monoclinic SiP in No. 12, sheet, N = 2 layers; rev-vdW-DF2; calculated E_gap 1.37 eV; vs measured: bulk SiP (Cmc21): band gap = 1.71 eV
GaBAs2 in R3m, (11-20) surface, 11.2 Å film; HSE06@PBE; calculated E_gap 0.95 eV